Calculated properties

Ca$_3$WO$_6$ (calcium tungsten oxide) [R$\bar{3}$, no. 148], -1% biaxial strain in the (0001) plane by r2SCAN => volume 14 Å³ per atom [experiment: unstrained Ca3WO6 (P21/c): volume 12.91 Å³/atom (diffraction)]
HfSe$_2$ (hafnium selenide) [P6$_3$/mmc, no. 194] by PBE+D3(BJ) => volume 24 Å³ per atom
TaNb$_3$As$_2$P$_2$ [Pmm2, no. 25] by PBEsol => volume 16 Å³ per atom
InSb-I, +1.5% biaxial strain in the (001) plane by PET-OMat-S (machine-learned potential) => volume 37 Å³ per atom [experiment: unstrained InSb (F-43m): volume 33.85 Å³/atom (diffraction)]